Simulation summary

PET-OMat-S (machine-learned potential) predicts that hcp iridium [P63/mmc] (+1.2% biaxial strain in the (11-20) plane) has a volume per atom of 14.8 Å³/atom. As measured, unstrained Ir (Fm-3m) has a volume of 14.15 Å³/atom (diffraction). GFN1-xTB (tight binding) predicts that In4GaAlP6 [P3m1] has a volume per atom of 24.7 Å³/atom. rev-vdW-DF2 gives PtN2O2 [R-3m] (+4.5% biaxial strain in the (0001) plane) a volume per atom of 14.4 Å³/atom. PET-MAD-S 1.6 (machine-learned potential) gives Mg2Cd4S3Se3 [P3m1] (+2% biaxial strain in the (0001) plane) a volume per atom of 26.7 Å³/atom. PET-OMat-S+D3(BJ) (machine-learned potential) predicts that Mg5ZnTe6 [P31m] has a volume per atom of 32.2 Å³/atom. PET-OMat-S (machine-learned potential) gives Li4CdN2 [R-3m] a volume per atom of 11.2 Å³/atom. MACE-MPA-0 (machine-learned potential) gives Sr2As2O2S3 [C2/m] a volume per atom of 20.9 Å³/atom. MACE-MPA-0 (machine-learned potential) gives Ti4ZrC4 [I4/m] a volume per atom of 11.9 Å³/atom. MS0 predicts that In4P2BiSb [P-4m2] has a volume per atom of 30.8 Å³/atom. PET-OMat-S+D3(BJ) (machine-learned potential) gives silver aluminum disulfide (AgAlS2) [P3m1] a volume per atom of 17.9 Å³/atom. In experiments on it, the volume is 18.14 Å³/atom (diffraction). HSEsol+SOC gives TiNb3B4 [Pmm2] a volume per atom of 10.9 Å³/atom. SOGGA predicts that WMoPt2 [P4/mmm] has a volume per atom of 14.9 Å³/atom. DFT (PBEsol) gives magnesium orthostannate (Mg2SnO4) [C2/m] a volume per atom of 12.7 Å³/atom. EAM (force field) gives Ta5Mo3 [P4/mmm] a volume per atom of 17.0 Å³/atom. DFT (PBEsol) gives cubic strontium titanium oxide [Pm-3m] a volume per atom of 11.8 Å³/atom. When SrTiO3 (Pm-3m) is measured, the volume is 11.91 Å³/atom (diffraction). DFT (LDA) predicts that Pd5Al3 [Cmmm] has a volume per atom of 13.8 Å³/atom.